Calculated properties

Cr4SbP7 (P1), at 10 GPa; DFT (r2SCAN); near-Fermi-level density of states (DOS, window half-width ≈ 0.4 eV): 0.349 states/eV per atom
ScMnNS (P4/mmm); DFT-PBEsol; softest optical mode frequency at q = 0 (negative if unstable): -179.6 cm⁻¹; optical reflectance for 589 nm light: 32.87 %; n(589 nm): 2.351; extinction coefficient k at 589 nm: 1.667; n(193 nm): 1.842; extinction coefficient k at 193 nm: 1.745
Co4PtAl5 (P4/mmm), -1.6% biaxial strain in the (001) plane; SG4; volume per atom: 11.7 A^3/atom
tetragonal BiInAu2 (P4/mmm), uniaxially strained by -2.25% along [100], zero transverse strain; DFT-PBEsol; near-Fermi-level density of states (DOS, window half-width ≈ 0.2 eV): 0.408 states/eV per atom; Fermi velocity averaged over the Fermi surface: 10.38 10⁵ m/s; uniaxial stress (tension positive): -2.207 GPa
Ni3Cd (I4/mmm), on the lattice of Ni3Zn; DFT (LDA); magnetic moment per atom: 0.17 μB/atom
WV3O8 (Cmmm); DFT-PBEsol; magnetic moment per atom: 0.37 μB/atom
monoclinic NbHf2Te6 (C2/m); rev-vdW-DF2; ⟨d_NN⟩ (Nb site, 6-fold coordination): 2.832 Å
orthorhombic Mn3NbHfGe4 (Fmm2); BEEF-vdW (remark: doubtful: it includes the strain energy of another functional's geometry); formation energy per atom: -0.25 eV/atom
87R-SiC (R3m), +1.5% uniaxial strain along [1-100]; Tersoff (force field); E_strained − E_unstrained: 3.225 meV per atom; uniaxial stress (tension positive): 6.650 GPa
orthorhombic CoMnV6 (Cmmm), (010)-plane biaxial strain: +1.5%; DFT (r2SCAN); unit-cell edge length a: 5.893 Å; unit cell dimension b: 17.25 Å; c-axis lattice parameter: 5.893 Å; crystallographic density D_x: 6.977 g/cm^3; mean nearest-neighbor separation: 2.520 Å; smallest first-neighbour distance of cobalt: 2.537 Å
orthorhombic Li2SrSiTe4 (I222); DFT (r2SCAN); computed lowest direct band-gap energy E_dir: 0.964 eV
scheelite-type WBaO4, +6.75% shear deformation between [001] and [110]; r2SCANh; computed lowest direct band-gap energy E_dir: 6.122 eV
orthorhombic ZnCu2SiSe4, (010)-plane biaxial strain: -1%; hybrid DFT (HSE06); computed lowest direct band-gap energy E_dir: 1.783 eV; E_strained − E_unstrained: 1.734 meV per atom; average in-plane stress (tensile positive): -1.284 GPa; vs experiment: unstrained ZnCu2SiSe4 (wurtz-stannite, Pmn21): smallest direct gap = 2.35 eV (300 K)
HfO2 (Pbcn), +0.75% uniaxial strain along [001]; hybrid DFT (HSE06); electron effective mass m*: 0.93 m₀
triclinic C12H12N2Se2 (P-1), external pressure of 3 GPa; r2SCAN+rVV10; electron effective mass m*: 1.47 m₀
SrAgTeCl (P4/nmm); WC; electron effective mass m*: 0.19 m₀
tetragonal Sn2SiGeO8 (I-4m2); DFT-PBEsol; hole effective mass m_h* harmonically averaged over directions: 2.729 m₀; Voigt–Reuss–Hill shear modulus: 81.30 GPa; modulus of elasticity (Hill average): 214.4 GPa; elastic tensor component C11: 341.1 GPa; elastic tensor component C12: 72.99 GPa
FeNbGe2 (Pmmn), spins parallel; WC; volume per atom: 15.1 A^3/atom
LuTlSe2 (R-3m); PET-OMat-S (machine-learned potential); formation energy per atom: -1.36 eV/atom
orthorhombic W6TeS3 (Amm2); hybrid DFT (HSE06); computed band-gap energy: 0.00 eV
C4H8N10O8 (P-1), +3% biaxial strain in the (001) plane; MS1; computed band-gap energy: 2.87 eV
BaZrO3 (I4/mcm); DD-r2SCANH; computed lowest direct band-gap energy E_dir: 5.555 eV; median energy of optical excitations: 10.76 eV; vs experiment: BaZrO3 (cubic perovskite, Pm-3m): smallest direct gap = 4.86 eV (UV-visible transmittance)
tetragonal FePd2Ni (P4/mmm); DFT-PBEsol; softest optical mode frequency at q = 0 (negative if unstable): 133.1 cm⁻¹
orthorhombic Y4S3O4 (Amm2), external pressure of 1.5 GPa; hybrid DFT (HSE06); longest center-to-vertex distance in the Y coordination polyhedron: 2.286 Å; volumetric change: -1.441 %